Calculated properties

AuPd$_3$ (space group #139), (100) surface plane, 9.8 Å film by r2SCAN+SOC -> theoretical band gap E$_g$ 0.00 eV
AgCaTeI (space group #12) by HSE06+D3(BJ) -> theoretical band gap E$_g$ 2.78 eV
ZnRh$_5$W$_4$ (space group #123) by DFT-PBEsol -> theoretical band gap E$_g$ 0.00 eV
NbTa$_2$HfN$_4$ (space group #156), (11-20) surface plane, 7.5 Å film by DFT-HSE06 -> theoretical band gap E$_g$ 0.00 eV
In$_6$MgCa$_2$ (space group #164), (10-10) surface plane, 11.1 Å film by DFT-HSE06 -> theoretical band gap E$_g$ 0.00 eV
AgLaCaTe$_3$ (space group #11), (010) surface plane, 4.3 Å film by DFT-r2SCAN -> theoretical band gap E$_g$ 2.13 eV
Pt$_4$Hf$_2$Mg$_2$SbAs$_3$ (space group #5) by DFT-r2SCAN -> theoretical band gap E$_g$ 0.00 eV
SnNb$_2$ (space group #139) by HISS -> theoretical band gap E$_g$ 0.00 eV
Zn$_5$Au$_6$Mg (space group #71), (001) surface plane, 13.1 Å film by DFT-r2SCAN -> theoretical band gap E$_g$ 0.00 eV
MgLiCl$_2$Br (space group #11), (001) surface plane, 9.0 Å film by DFT-HSE06 -> theoretical band gap E$_g$ 5.87 eV
Cd$_2$ZnBe$_2$SSe$_4$ (space group #8) by DFT (LDA) -> theoretical band gap E$_g$ 1.30 eV
CsRb3Pt2Bi4 (space group Amm2) by DFT-HSE06 -> theoretical band gap E$_g$ 0.82 eV
BiK$_3$O$_4$ (space group #2), (010) surface plane, 12.3 Å film by DFT-HSE06 -> theoretical band gap E$_g$ 2.88 eV
Sn5Te6 (space group C2/m), (110) surface, 12.4 Å film by DFT-HSE06 -> theoretical band gap E$_g$ 0.00 eV
FeVTa$_2$ (space group #123), (110) surface plane, 6.5 Å film by DFT-HSE06 -> theoretical band gap E$_g$ 0.00 eV
CoRuMnV (space group #216), (110) surface plane, 4.1 Å film by DFT-r2SCAN (remark: doubtful) -> theoretical band gap E$_g$ 0.00 eV
CaMg2Zn9 (space group C2/m), (100) surface, 12.7 Å film by DFT-r2SCAN -> theoretical band gap E$_g$ 0.00 eV
Ga$_2$Rh$_2$Sr (space group #129) by DFT-HSE06 -> theoretical band gap E$_g$ 0.00 eV
InZnLaCa, (110) film, about 8 Å thick by DFT-HSE06 -> theoretical band gap E$_g$ 0.00 eV
AlVO4 (space group Cmcm) by GW (G0W0@HSE06) -> theoretical band gap E$_g$ 5.78 eV
TiBaS$_3$ (space group #99) by SCAN -> theoretical band gap E$_g$ 0.00 eV; vs expt.: TiBaS3 (quasi-1D hexagonal, P63cm): band gap = 0.28 eV (optical absorption)
Ga$_2$ZnV (space group #119), (100) surface plane, 3.6 Å film by DFT-PBEsol -> theoretical band gap E$_g$ 0.00 eV
V$_3$SrO$_8$ (space group #12), (110) surface plane, 4.7 Å film by HISS -> theoretical band gap E$_g$ 4.13 eV
Sc2SeSTe (space group Cm) by DFT (LDA) -> theoretical band gap E$_g$ 0.21 eV